r2SCAN predicts that InSH (#187) has an average volume per atom of 14.5 Å^3/atom.

r2SCAN+D3(BJ) gives NbMo (Cmmm) an average volume per atom of 16.4 Å^3/atom.

GFN1-xTB (tight binding) predicts that Sn2GeSi (#25) ([010] axis strained uniaxially by -2.25%) has an average volume per atom of 27.5 Å^3/atom.

r2SCAN predicts that Sr2SiO4 (#139) has an average volume per atom of 12.0 Å^3/atom.

In the lab, Ba2RuInO6 (P-3m1) shows a volume of 14.34 Å³/atom (diffraction). HSEsol predicts that Ba2RuInO6 (#225) (remark: not the ground state) has an average volume per atom of 13.4 Å^3/atom.

r2SCAN gives CaEr2S3 (#164) an average volume per atom of 22.0 Å^3/atom.

r2SCAN gives Au2SrSnCl6 (R-3) an average volume per atom of 29.1 Å^3/atom.

When HfPdSi (Pnma) is measured, the volume is 16.05 Å³/atom (diffraction). PET-OMAD-S (machine-learned potential) predicts that HfPdSi (C2/m) has an average volume per atom of 15.9 Å^3/atom.

r2SCAN predicts that In2Al3Sb5 (#160) has an average volume per atom of 31.7 Å^3/atom.

When AlF3 (R-3c) is measured, the volume is 10.90 Å³/atom (diffraction). PET-MAD-S 1.6+D3(BJ) (machine-learned potential) predicts that α-AlF3 (R-3c) has an average volume per atom of 10.5 Å^3/atom.

PET-OMat-S (machine-learned potential) gives CaNiAgSi2 (#119) an average volume per atom of 17.3 Å^3/atom.

r2SCAN-L gives Cd5SSe4 (#160) an average volume per atom of 28.5 Å^3/atom.

PET-OMat-S (machine-learned potential) predicts that Au10InSn (#12) has an average volume per atom of 18.8 Å^3/atom.

PBEsol predicts that Hf6N2O (#162) has an average volume per atom of 15.0 Å^3/atom.

PET-OMat-S (machine-learned potential) predicts that SnSi4Ge2C (#8) has an average volume per atom of 19.5 Å^3/atom.

GFN1-xTB (tight binding) predicts that InAl4NAs4 (#160) has an average volume per atom of 20.7 Å^3/atom.

PBEsol predicts that Sc3O (#193) has an average volume per atom of 17.7 Å^3/atom.

PET-OMAD-S (machine-learned potential) gives MgAg2SiSe4 (#121) an average volume per atom of 24.5 Å^3/atom.

As measured, SrSi2 (P4332) has a volume of 23.04 Å³/atom (diffraction). PBEsol predicts that SrSi2 (#166) has an average volume per atom of 23.5 Å^3/atom.

LDA gives LaCu2BiO2Se2 (#99) an average volume per atom of 17.0 Å^3/atom.

Measurements on MgCu2SiSe4 (Pmn21) find a volume of 21.98 Å³/atom (293 K, diffraction). r2SCAN+rVV10 gives MgCu2SiSe4 (#121) an average volume per atom of 21.7 Å^3/atom.

HSE06 predicts that Ba2TiSnO6 (#225) (under 1.5 GPa) has an average volume per atom of 13.2 Å^3/atom.

GAM gives InAl (#63) an average volume per atom of 20.9 Å^3/atom.

r2SCAN predicts that BaRu2Sb2 (I4/mmm) has an average volume per atom of 24.6 Å^3/atom.

PET-OMAD-S (machine-learned potential) gives AuGaSTe (I212121) an average volume per atom of 24.9 Å^3/atom.

r2SCAN predicts that GaAl2NP2 (#44) (under 6 GPa) has an average volume per atom of 16.0 Å^3/atom.

MACE-MPA-0 (machine-learned potential) predicts that SnZrPb2O7 (#5) has an average volume per atom of 14.7 Å^3/atom.

PBEsol predicts that TiMnAu4 (Cmmm) (remark: doubtful: it relaxed to a cell whose proportions differ from the given one's by over 8%) has an average volume per atom of 16.3 Å^3/atom.

r2SCAN+rVV10 predicts that Y2LuCrO (#123) (under 15 GPa) has an average volume per atom of 18.2 Å^3/atom.

PET-OMat-S (machine-learned potential) predicts that K2ThCu2S4 (C2/m) (+0.5% biaxial strain in the (100) plane) has an average volume per atom of 23.6 Å^3/atom.

PET-OMat-S (machine-learned potential) gives Zr2NiAs4 (#115) an average volume per atom of 18.2 Å^3/atom.

MS-B86bl predicts that Pd7Tl (#139) has an average volume per atom of 15.5 Å^3/atom.